GGA-PBE gives η-carbide CNi₂W₄ a lattice parameter a of 11.32 Å.
GGA-PBEsol gives a two-dimensional (2D) nanosheet of copper tungsten sulfide (in-plane uniaxial ε = +4%, ⊥ shortest lattice translation) a theoretical E_g of 1.5 eV.
GGA-PBE predicts that AgAl₂Cu (space group R3m) (+1% equibiaxial strain in (11-20)) has a lattice parameter a of 2.901 Å, a cell parameter along the c axis of 26.20 Å, a ρ of 5.934 g cm⁻³, an average nearest-neighbor distance of 2.673 Å, a minimum first-shell coordination distance d_min of Cu of 2.558 Å and a first-shell Cu bond distance (max.) of 2.901 Å.
Experimentally, HfSiO4 (I41/amd) has a volume of 10.73 Å³/atom (diffraction). GGA-PBEsol predicts that hafnium(IV) silicate (space group I4₁md) has a volume per atom of 10 Å^3/atom.
Measurements on unstrained GaInO3 (P63/mmc) find a volume of 11.42 Å³/atom (diffraction). r²SCAN predicts that GaInO3 (space group R32) (+1.5% uniaxial strain along [0001]) has a volume per atom of 11 Å^3/atom.
r²SCAN gives AlMo₃Nb₃Pt (space group R3) (+2% strain applied along the [0001] axis) a density of electronic states g(E) within roughly 0.2 eV on either side of the Fermi level of 1.232 states/eV per atom.
GGA-PBE gives CuAu-I ordered InGaAs2 (space group P-4m2) a bulk modulus of 54 GPa.
GGA-PBEsol gives As₃Ga₂In₄Sb₃ (space group P3m1) a lattice parameter a of 4.365 Å, a cell parameter along the c axis of 21.48 Å, a ρ of 5.569 g cm⁻³ and an average nearest-neighbor distance of 2.633 Å.
SevenNet-0 (machine-learned potential) predicts that Ta2O5 (space group Pmm2) (+3% biaxial strain in the (001) plane, other dimensions held) (remark: doubtful) has a strain energy of 34.44 meV/atom and a mean in-plane stress σ_∥ (positive = tensile) of 13.41 GPa.
When Mo2Se3Te (alloy, P63/mmc) is measured, the optical gap is 1.42 eV (1 layer, photoluminescence peak). LDA gives Mo₂Se₃Te (space group P3m1) a theoretical E_g of 0.5 eV.
When unstrained AlSb (F-43m) is measured, the volume is 28.86 Å³/atom (diffraction). PBEsol+D3(BJ)-ATM predicts that aluminium antimonide (space group F-43m) (+1.6% equibiaxial strain in (001)) has a volume per atom of 29 Å^3/atom.
LDA gives a two-dimensional (2D) nanosheet of Hf₂S₂Se₄Zr (uniaxially strained in-plane by +2.25%, normal to a shortest lattice vector, remaining dimensions unchanged) (remark: doubtful) an electron effective mass of 0.41 m₀.
GGA-PBEsol gives AlAs₄Ga₂In (space group Pm) (+0.8% strain applied along the [010] axis) a directional harmonic mean hole mass ⟨1/m_h*⟩⁻¹ of 0.083 m₀, a strain energy of 0.435 meV/atom and a σ_uniaxial (tensile > 0) of 0.772 GPa.
rev-vdW-DF2 gives TiPtSe2Te2 (space group P-3m1) (at 1 GPa) a ΔV/V of -2.121 %.
PET-MAD-S 1.6 (machine-learned potential) predicts that CCa₃Te (space group Pm-3m) (-1.5% strain applied along the [001] axis) has a lowest ω_opt(Γ) (< 0 if imaginary) of 87.27 cm⁻¹.
LDA predicts that Ag₃Cu₃Sn₂ (space group Pmm2) (+1.5% biaxial strain in (100), no Poisson relaxation) (remark: doubtful) has a strain energy of 4.877 meV/atom.
mBJ gives AlIn₃N₄ (space group Pm) (uniaxial [100] strain of +2%, laterally clamped) a directional harmonic mean hole mass ⟨1/m_h*⟩⁻¹ of 0.450 m₀.
GGA-PBEsol predicts that BaHfO₆SrZr (space group P4₂/mmc) has a total energy with respect to the F-43m-ordered phase of 0.220 meV/atom.
PET-OMat-S (machine-learned potential) gives Cu₆S₅Se (space group P3m1) (at 3 GPa) a volume per atom of 17 Å^3/atom.
PBE+U gives Cu₃O₈V₃ (space group R-3m) a lattice parameter a of 5.978 Å and a cell parameter along the c axis of 14.77 Å.
vdW-DF-cx predicts that C14 Mn₂Zr (space group P6₃/mmc) (FM) has a volume per atom of 14 Å^3/atom.
PET-OMat-S (machine-learned potential) predicts that Ni₃Pb₂ (space group R-3m) has a formation energy from the elements of 0.1 eV/atom.
GGA-PBEsol gives gallium(III) phosphate (space group Pnma) (lattice parameters set to InPO₄ values) a directional harmonic mean hole mass ⟨1/m_h*⟩⁻¹ of 2.439 m₀.
MACE-MPA-0 (machine-learned potential) predicts that CGeO₈Si₂ (space group C2) (remark: without LO-TO splitting) has a highest phonon wavenumber at q = 0 (without LO–TO splitting) of 1114 cm⁻¹.
HSE06@PBE predicts that CaF₄Mg (space group Cmmm) (+2.4% strain applied along the [100] axis) has a theoretical E_g of 8.8 eV.
HSE06@PBE predicts that MoSe₆Te₂W₃ (space group Pm) (-2.4% equibiaxial strain in (001)) has a theoretical E_g of 1.2 eV.
GFN1-xTB (tight binding) predicts that AlAs₄Ga₃ (space group Cm) (-3% equibiaxial strain in (010)) has a strain energy of 14.59 meV/atom and a mean in-plane stress σ_∥ (positive = tensile) of -3.252 GPa.
PET-OMat-S (machine-learned potential) gives CGe₅Sn₂ (space group P3m1) a c44 of 29.65 GPa.
LDA+SOC gives NaMgAs (space group P4/nmm) a theoretical E_g of 0.7 eV.
PET-OMat-S (machine-learned potential) gives NbO₄V (space group Cmmm) (+0.5% equibiaxial strain in (100)) a volume per atom of 12 Å^3/atom.
Measurements on unstrained HfO2 (monoclinic, P21/c) find a band gap of 5.7 eV. HSE06@PBE predicts that rutile hafnium dioxide (space group P4₂/mnm) (-1% equibiaxial strain in (001)) has a theoretical E_g of 5.8 eV.
PET-OMAD-S (machine-learned potential) predicts that a two-dimensional (2D) nanosheet of platinum disulphide has an average in-plane Young's modulus of the sheet of 66.28 N/m.